[MACE-MPA-0 (machine-learned potential)] ordered BaSi0.75Ge0.25O3 (P1): aggregate shear-wave velocity VS = 2.517 km s⁻¹, Debye temperature from elastic constants = 324.1 K
[DFT (LDA)] CaIrRuGe2 (I-4m2) (remark: without LO-TO splitting): top zone-centre optical mode = 283 cm^-1
[rMS-RPBEl] PtSb2 (platinum diantimonide) (Fm-3m): average volume per atom = 23.6 Å^3/atom [experiment: PtSb2 (Pa-3): volume = 22.28 Å³/atom (diffraction)]
[evGW@r²SCAN] BaSr3S4 (P4/mmm): theoretical lowest direct band-gap energy E_dir = 4.520 eV
[WC] Ti3TaNb2W3Al3 (Cmm2): average DOS within approximately ±0.4 eV of the Fermi level = 0.587 states/eV per atom
[hybrid DFT (HSE06)] InPd (P6_3/mmc), same cell size and shape as InCu (remark: without LO-TO splitting): top zone-centre optical mode = 349 cm^-1
[DFT (r2SCAN)] ZrNi2Si2 (I4/mmm), -0.75% [001] uniaxial strain: a-axis lattice constant = 3.761 Å, lattice parameter c = 9.569 Å, density = 6.496 g/cm^3, average nearest-neighbor distance = 2.379 Å, distance from zirconium to the closest atom in its first coordination shell = 2.901 Å, distance from Zr to its farthest first-shell neighbor = 3.043 Å [experiment: unstrained ZrNi2Si2 (I4/mmm): a = 3.75, c = 9.68 Å (diffraction)]
[SG4] B2AsN (P-4m2), under an applied pressure of 2 GPa: theoretical bandgap = 0.00 eV
[r²SCAN+D3(BJ)-ATM] ScIn2AlO6 (C2/m): formation enthalpy = -2.63 eV/atom
[rev-vdW-DF2] LaYLuF3Br6 (Cm) (remark: doubtful): direction-averaged hole mass mh (harmonic mean) = 1.902 m₀
[hybrid DFT (HSE06)] SrZnO2 (strontium zinc oxide) (Pnma): distance from Zn to its farthest first-shell neighbor = 2.037 Å
[DFT (LDA)] WMoS4 (P-6m2), +4.5% biaxial strain in the (0001) plane, other dimensions held (remark: doubtful: the gap is so narrow that the bands may be crossed or inverted): theoretical bandgap = 0.14 eV [experiment: unstrained WMoS4 (alloy, P63/mmc): band gap = 1.4 eV (photoluminescence at ambient conditions)]